pyrochlore Lu₂O₇V₂, +2.4% strain along the [110] axis, no transverse cell relaxation; r2SCAN+D3(BJ); density of states within about 0.4 eV of the Fermi energy: 0.214 states/eV per atom; electron spin polarization in an energy window around E_F: 99.97 %; maximum local spin moment: 0.893 Bohr magnetons; strain energy per atom: 6.472 meV per atom; σ_uniaxial (tensile > 0): 7.654 GPa [measured: unstrained Lu2O7V2 (Fd-3m): ordered moment = 0.95 μB (powder, for V, 5 K, SQUID saturation moment per V)]
Rh₅Sn [#65]; DFT (LDA); density of states within about 0.4 eV of the Fermi energy: 1.146 states/eV per atom